First-principles data

In experiments on GeI2 (P-3m1), the formation enthalpy is -77.83 kJ/mol, or -0.2689 eV/atom (powder, 298 K, solution calorimetry). Calculations on germanium diiodide (GeI<sub>2</sub>) [P6<sub>3</sub>mc] with r2SCAN+rVV10 yield a ΔE<sub>f</sub> of -0.31 eV/atom.
With r²SCAN, we obtain for Ca3Lu(BO3)3 [Ama2] a ΔE<sub>f</sub> of -3.17 eV/atom.
With r2SCAN+D4, we obtain for HgICl [Cmcm] a ΔE<sub>f</sub> of -0.58 eV/atom.
Calculations on CuHg2Se [R-3m] with r2SCAN+rVV10 yield a ΔE<sub>f</sub> of 0.02 eV/atom.
Calculations on BaPdBi [Pnma] with r2SCAN+rVV10 yield a ΔE<sub>f</sub> of -0.82 eV/atom.
Calculations on KH<sub>2</sub>Cl<sub>3</sub> [P2<sub>1</sub>] with r2SCAN+rVV10 yield a ΔE<sub>f</sub> of -1.18 eV/atom.
Calculations on Mg<sub>5</sub>Sb<sub>2</sub>Te<sub>2</sub> [R-3m] with optB86b-vdW yield a ΔE<sub>f</sub> of -0.58 eV/atom.
With r²SCAN, we obtain for Th<sub>5</sub>In<sub>3</sub> [I4/mcm] a ΔE<sub>f</sub> of -0.27 eV/atom.
With rev-vdW-DF2, we obtain for PtI<sub>2</sub>Br<sub>2</sub> [I4/mmm] a ΔE<sub>f</sub> of 0.00 eV/atom.
With r²SCAN, we obtain for LaOs2Ge2 [I4/mmm] a ΔE<sub>f</sub> of -0.47 eV/atom.
With r²SCAN, we obtain for BiBr [Cmcm] a ΔE<sub>f</sub> of -0.47 eV/atom.
Calculations on CdCN2 [R3m] with r²SCAN yield a ΔE<sub>f</sub> of 0.10 eV/atom.
In the lab, GeF2 (P212121) shows a formation enthalpy of -157.35 kcal/mol (298 K). With r2SCAN+D4, we obtain for GeF2 [P212121] a ΔE<sub>f</sub> of -2.20 eV/atom.
Measurements on ScS (Fm-3m) find a formation enthalpy of -413 kJ/mol (NaCl type, 298 K). With PBEsol, we obtain for rock-salt scandium monosulfide [Fm-3m] a ΔE<sub>f</sub> of -2.01 eV/atom.
Calculations on tetragonal tungsten bronze Sr<sub>3</sub>TiNb<sub>4</sub>O<sub>15</sub> [P4bm] with r²SCAN yield a ΔE<sub>f</sub> of -3.15 eV/atom.
Calculations on sodium hexafluoroyttrate (Na<sub>3</sub>YF<sub>6</sub>) [R3] with LDA yield a ΔE<sub>f</sub> of -3.46 eV/atom.
With r²SCAN, we obtain for ordered Na<sub>0.5</sub>Li<sub>0.5</sub>Pt [Imm2] a ΔE<sub>f</sub> of -0.41 eV/atom.
With r2SCAN+rVV10, we obtain for Sb2IBrF4 [Pm] a ΔE<sub>f</sub> of -1.80 eV/atom.
With r2SCAN+rVV10, we obtain for Cs<sub>2</sub>TlBeI<sub>5</sub> [I4/mcm] a ΔE<sub>f</sub> of -1.17 eV/atom.
Calculations on V<sub>2</sub>Mo<sub>3</sub>Si<sub>3</sub> [Fmm2] with r2SCAN+rVV10 yield a ΔE<sub>f</sub> of -0.50 eV/atom.
Calculations on TaMoAs<sub>2</sub> [P-6m2] with r²SCAN yield a ΔE<sub>f</sub> of -0.41 eV/atom.
Calculations on SrBiO<sub>2</sub>Br [Cmcm] with r2SCAN+rVV10 yield a ΔE<sub>f</sub> of -2.19 eV/atom.
Calculations on AcPdSn [P-6m2] with r²SCAN yield a ΔE<sub>f</sub> of -0.92 eV/atom.
With r²SCAN, we obtain for La<sub>2</sub>CBr [P-3m1] a ΔE<sub>f</sub> of -1.08 eV/atom.
Calculations on ScIn2GaCl6 [Fm-3m] with r2SCAN+rVV10 yield a ΔE<sub>f</sub> of -1.50 eV/atom.
With r²SCAN, we obtain for MoSiAs<sub>2</sub> [I-42d] a ΔE<sub>f</sub> of 0.30 eV/atom.
With r2SCAN+rVV10, we obtain for Na<sub>2</sub>MgTiS<sub>4</sub> [I-4] a ΔE<sub>f</sub> of -1.47 eV/atom.
Calculations on Ge2SbP3 [Pnma] with r²SCAN yield a ΔE<sub>f</sub> of -0.01 eV/atom.
With r²SCAN, we obtain for Ac<sub>2</sub>MgAuO<sub>6</sub> [C2/m] a ΔE<sub>f</sub> of -2.46 eV/atom.
In the lab, CrF3 (R-3c) shows a formation enthalpy of -266 kcal/mol, or -2.884 eV/atom (298 K). With r2SCAN+rVV10, we obtain for chromium(III) fluoride (CrF<sub>3</sub>) [R-3c] a ΔE<sub>f</sub> of -3.13 eV/atom.
Calculations on K2Rh3S6 [P-31m] with r²SCAN yield a ΔE<sub>f</sub> of -0.83 eV/atom.
Calculations on Rb<sub>2</sub>Sr(TeO<sub>3</sub>)<sub>2</sub> [R-3] with r²SCAN yield a ΔE<sub>f</sub> of -1.82 eV/atom.